lithium chromium nickel oxide (LiCr₄Ni₃O₁₂) [Im3̄]
functional: DFT (r2SCAN)
maximum spin magnetic moment on a single atom: 2.450 Bohr magnetons

strontium iron oxide (Sr₃Fe₂O₅) [Immm]
functional: PBE+U
maximum spin magnetic moment on a single atom: 3.680 Bohr magnetons
measured: ordered moment 2.76 μB (for Fe, 1.4 K, neutron powder diffraction)

manganese iron nitride (Mn₂Fe₂N) [Cmmm]
functional: DFT (PBEsol)
maximum spin magnetic moment on a single atom: 1.875 Bohr magnetons

cobalt tantalum oxide (CoTaO₄) [I4₁md]
functional: DFT (r2SCAN)
maximum spin magnetic moment on a single atom: 2.970 Bohr magnetons

lithium chromium indium fluoride (LiCr₂InF₈) [I422], +2.4% equibiaxial strain in (001)
functional: DFT (PBEsol)
maximum spin magnetic moment on a single atom: 3.427 Bohr magnetons

europium iron oxide (Eu₃FeO) [Pm3̄m], -3% equibiaxial strain in (110)
functional: DFT (PBE)
maximum spin magnetic moment on a single atom: 6.542 Bohr magnetons
E_strain: 4.280 meV atom⁻¹
mean biaxial stress (tension positive): -2.995 GPa

chromium(II) orthosilicate [Fddd]
functional: DFT (PBE)
maximum spin magnetic moment on a single atom: 2.678 Bohr magnetons

europium iridium boride (EuIr₂B₂) [Fddd]
functional: PBE+U
maximum spin magnetic moment on a single atom: 6.700 Bohr magnetons

sodium nickel vanadium oxide (Na₄NiV₂O₆) [C2/m]
functional: PBE+U
maximum spin magnetic moment on a single atom: 1.760 Bohr magnetons

osmium nickel gallium oxide (OsNi₂GaO₆) [P2₁/c]
functional: DFT (r2SCAN)
maximum spin magnetic moment on a single atom: 2.070 Bohr magnetons

calcium iron sulfide (CaFe₂S₄) [I4₁/amd], at 9 gigapascals
functional: DFT (r2SCAN)
maximum spin magnetic moment on a single atom: 1.126 Bohr magnetons

Ta-Pd-Ni-Ga compound Ta₆PdNi₆Ga₁₆ [Fm3̄m]
functional: DFT (PBE)
maximum spin magnetic moment on a single atom: 0.000 Bohr magnetons

sodium nickel oxide (Na₁₄Ni₂O₉) [P3̄]
functional: DFT (r2SCAN)
maximum spin magnetic moment on a single atom: 1.560 Bohr magnetons

hafnium vanadium oxide (HfVO₄) [P2₁]
functional: DFT (PBE)
remark: doubtful
maximum spin magnetic moment on a single atom: 1.003 Bohr magnetons

gold indium chromium sulfide (AuInCr₄S₈) [F4̄3m], (001)-layered antiferromagnetic order
functional: DFT (PBEsol)
maximum spin magnetic moment on a single atom: 2.461 Bohr magnetons
energy referenced to the state obtained from a ferromagnetic (FM) initial guess: 29.10 meV per Cr atom

LiMn6Ag2F18 [P321]
functional: DFT (r2SCAN)
maximum spin magnetic moment on a single atom: 4.520 Bohr magnetons